Computed values

Formula; Symmetry; Case; Theory; Remark; Result; lab value
PtIrO4; I41md; -; r2SCAN meta-GGA; the magnetic order is undecided; net magnetic moment μ 0.1 μB/atom; -
Y2GeCl2; R-3m; (0001) facet; r2SCAN+rVV10; -; ionization potential 4.4 eV; -
Ag3FeCl6; C2/m; -; r2SCAN+rVV10; -; E_form -0.8 eV per atom; -
brannerite-type cobalt metavanadate; -; -; r2SCAN+U; -; "crystal density 4.24 g/cc; signed distance to the hull of all other phases (positive above) -17 meV per atom"; -
1T-MnO2; P-3m1; -; r2SCAN meta-GGA; -; "maximum magnetic moment on an individual atom 2.58 Bohr magnetons; saturation magnetization 1.06 T; min(E_non-FM) − EFM 0.0 meV per magnetic atom"; MnO2 (rutile, P42/mnm): ordered moment 2.34 μB (for Mn, neutron scattering)
TiSi5O12; I222; -; r2SCAN meta-GGA; -; E_form -3.0 eV per atom; -
BaTaS3; P63/mmc; -; r2SCAN meta-GGA; -; "crystal density 5.82 g/cc; signed distance to the hull of all other phases (positive above) -20 meV per atom; cohesive energy 5.50 eV per atom; D(EF) 0.23 per eV per atom"; density 5.8 g/cm³ (hexagonal, BaVS3 type)
LaCuSiS4; I-4; -; r2SCAN meta-GGA; -; E_form -1.3 eV per atom; -